Crystal; Symmetry; Functional; DOS within ~0.2 eV of EF [states/eV per atom]; ⟨vF⟩ [10⁵ m/s]; GH [GPa]; Polycrystalline Young's modulus (Hill) [GPa]; Total energy with respect to the body-centered cubic phase [meV per atom]; Isotropic Poisson ratio (VRH); lab value
hcp K; P63/mmc; PBEsol; 0.735; 7.929; 1.34; 3.58; 2.11; 0.339; "K (Im-3m): Young's modulus = 3.52 GPa, Poisson's ratio = 0.381 (Voigt-Reuss-Hill average of measured elastic constants); K (phase not stated): shear modulus = 1.3 GPa (90 K, low reliability)"